DFT results

In5S5Cl [P21/m] by TASK → calculated min. direct gap minus E_g (TASK mGGA) 0.05 eV
Rh4GaGe3 [R3, No. 146] by DFT-r2SCAN → net magnetization 0.00 Bohr magnetons per atom
Ba4Ir3O10 [Cmce] by r2SCAN, with independent particles → extinction coefficient k of the film at 248 nm 0.64, Re(ñ) of the film at 248 nm 2.73
Gd4AsSe3 [R-3m] by DFT-HSE06 → calculated band gap E_g 0.00 eV
ZrSnO4 [Cmmm, No. 65] by DFT-r2SCAN → crystallographic density D_x 6.06 g/cm^3, energy above the convex hull of competing phases 41 meV per atom, E_coh per atom 6.15 eV/atom
Mg4CdSe5 [Cmc21] by DFT-r2SCAN → shear modulus 17 GPa, E 45 GPa
Na5Ca2 [I4/mmm], (110) surface by DFT-r2SCAN → work function 2.73 eV
Mg2Cd3TeS4 [Cmc21, No. 36], temperature: 900, bands: hse06, carriers: electrons, doping: 19 by perturbation theory (r2SCAN) → AMSET input high-frequency relative permittivity 5.1
Nb2Ga3 [Fdd2, No. 43] by r2SCAN, from the Fermi surface → average unscreened plasma frequency 3.54 eV
Si2BP(211) slab [I-42d, No. 122] by r2SCAN+rVV10 (remark: may be polar) → surface energy γ 1.97 J/m²
Sc3SnB [Pm-3m] by DFT-r2SCAN → E_form -0.69 eV/atom
CdGeAsP(101) slab [I212121, No. 24] by DFT-r2SCAN → surface energy γ 0.71 J/m²
LiMg2Ga [Fm-3m, No. 225] by DFT-r2SCAN → atomic volume 18.0 Å³/atom [expt.: volume 17.72 Å³/atom (diffraction)]
SnAs4O12 [Pbcn, No. 60] by PBE0 → bandgap calculated with the PBE0 hybrid functional 4.95 eV
alpha-Pt2Si(001) slab by DFT-r2SCAN → work function 5.07 eV [expt.: Pt2Si (I4/mmm): work function 5.6 eV (approximate mid-value of reported values)]
Ca2Cu15Zn2 [R-3m, No. 166] by DFT-r2SCAN → incompressibility 113 GPa
Fe5Ni [Cmmm, No. 65] by DFT-r2SCAN → incompressibility 185 GPa
TbWC2 [Pnma, No. 62] by DFT-r2SCAN → crystallographic density D_x 11.62 g/cm^3, energy above the convex hull of competing phases 5 meV per atom, DOS(E_F) 0.28 per eV per atom
Sc4CoNi2 [R-3m, No. 166] by DFT-r2SCAN → second-largest principal plasma energy ħω_p as a fraction of the largest 0.98, solar absorptance of a flat surface 47 %, visible light transmission (VLT) at 200 nm film thickness 0.00 %, plasmonic quality factor −ε_1/ε_2 at 555 nm 0.00, optical reflectance for 555 nm light 42 %, reflectance difference between polarizations at 555 nm 2 points
CuAlTe2 [I-42d] by DFT-HSE06 → calculated minimum direct band gap 2.22 eV, crystallographic density D_x 5.19 g/cm^3, energy above the convex hull of competing phases -71 meV per atom [expt.: band gap 2.18 eV (single crystal, 80 K, absorption edge from transmission and reflection), density 5.5 g/cm³ (chalcopyrite)]
Mg3MoO6 [R3] by r2SCAN+rVV10 → E_form -2.71 eV/atom
Mn2Al(110) slab [I4/mmm, No. 139] by DFT-r2SCAN → work function 4.47 eV
GeSbTe [C2/m, No. 12] by rev-vdW-DF2 → crystallographic density D_x 5.84 g/cm^3, energy above the convex hull of competing phases 120 meV per atom, DOS(E_F) 0.29 per eV per atom
La2Pd4GaGe3 [P-4m2, No. 115] by DFT-r2SCAN → shear modulus 35 GPa, E 95 GPa
HfRhSi(112) slab [Pnma, No. 62] by DFT-r2SCAN → surface energy γ 2.13 J/m²
MnGa2O4 [Imma, No. 74] by Boltzmann equation in r2SCAN+U (remark: without scattering by spins) → κ_L,max/κ_L,min at 300 K from the r²SCAN+U phonon BTE 1.13, lowest directional κ_L at 300 K (r2SCAN+U, phonon BTE) 15.63 W/(m K), isotropically averaged lattice contribution to the thermal conductivity at 300 K (DFT+U, r2SCAN functional) 16.59 W/(m K)
sulvanite-type Cu3TaTe4(100) slab by DFT-r2SCAN (remark: may be polar) → surface energy γ 0.53 J/m²
Ti4Ni2P3 [Amm2, No. 38] by DFT-r2SCAN → calculated band gap E_g 0.00 eV
P4S3 [Pnma, No. 62] by r2SCAN+rVV10 → atomic volume 24.3 Å³/atom
Sc5SiSe5 [C2/m] by DFT-r2SCAN → crystallographic density D_x 4.44 g/cm^3, energy above the convex hull of competing phases 1 meV per atom, E_coh per atom 5.16 eV/atom, DOS(E_F) 0.23 per eV per atom
Mg2ZnAl3 [R-3m, No. 166] by DFT-r2SCAN → net magnetization 0.00 Bohr magnetons per atom
ThCr2Si2 [I4/mmm, No. 139] by DFT-r2SCAN → incompressibility 116 GPa